Computed values

| compound | symmetry | case | observed | functional | result |
|---|---|---|---|---|---|
| wurtzite AlAs | - | (10-10) in-plane biaxial strain of -2% | unstrained AlAs (F-43m): volume 22.67 Å³/atom (diffraction) | PBE | volume 23 Å³/atom |
| HfSnO4 | Cmmm | (001) in-plane biaxial strain of -0.5% | - | HSE06 | calculated band gap 4.1 eV |
| GaAl2P3 | P3m1 | - | - | LDA | volume 20 Å³/atom |
| Mg4SiGe | P4/mmm | - | - | SevenNet-l3i5 (machine-learned potential) | energy of formation -0.2 eV/atom |
| InGaAl2O6 | R3 | (0001) in-plane biaxial strain of -1.2% | - | SCAN | calculated band gap 3.9 eV |
| B2 ZrRu | - | - | - | LAK | density of states within about 0.2 eV of the Fermi level 0.227 states/eV per atom; mean Fermi velocity 7.054 10⁵ m/s |
| KNbSe3 | R3m | - | - | mBJ | calculated band gap 0.3 eV |
| defect chalcopyrite CdAl2S4 | - | biaxially strained by +2.4% in the (110) plane, cell otherwise fixed | unstrained CdAl2S4 (I-4): band gap 3.82 eV (single crystal, 295 K, transmittance and reflectance) | PBEsol+D3 | calculated band gap 2.5 eV |